DFT (PBE) run on α-AlF6Na3 finished: mean atomic volume = 12.3 Å^3/atom [expt.: volume 11.75 Å³/atom (diffraction)]